MACE-MPA-0 (machine-learned potential) gives AgAu<sub>2</sub>Sn [F-43m, No. 216] (remark: without LO-TO splitting) a highest Γ-point phonon frequency of 107 1/cm.

GGA-PBEsol gives CuAl<sub>5</sub>Se<sub>8</sub> [F-43m, No. 216] (remark: without LO-TO splitting) a highest Γ-point phonon frequency of 387 1/cm.

GGA-PBEsol gives Ga<sub>2</sub>AlAs<sub>3</sub> [Imm2, No. 44] (+3% biaxial strain in the (001) plane) (remark: without LO-TO splitting) a highest Γ-point phonon frequency of 337 1/cm.

GGA-PBE predicts that Li2NbPO6 [R3] (remark: without LO-TO splitting) has a highest Γ-point phonon frequency of 775 1/cm.

GGA-PBEsol predicts that rhombohedral perovskite LaAlO<sub>3</sub> (+1.5% uniaxial strain along [11-20]) (remark: without LO-TO splitting) has a highest Γ-point phonon frequency of 742 1/cm.

PET-OMat-S (machine-learned potential) gives Sr<sub>2</sub>ZnWO<sub>6</sub> [Fm-3m, No. 225] (at 4 GPa) (remark: without LO-TO splitting) a highest Γ-point phonon frequency of 856 1/cm. In the lab, Sr2ZnWO6 (P21/c) at ambient pressure shows a highest zone-centre phonon of 855 cm⁻¹ (powder, Raman).

r2SCAN+rVV10 predicts that 2H-CrSe<sub>2</sub> (-2% biaxial strain in the (0001) plane) (remark: without LO-TO splitting) has a highest Γ-point phonon frequency of 414 1/cm.

MACE-MPA-0 (machine-learned potential) gives Cu2CrSnS4 [I-42m] (remark: doubtful: it relaxed to a cell whose proportions differ from the given one's by over 8%; without LO-TO splitting) a highest Γ-point phonon frequency of 287 1/cm.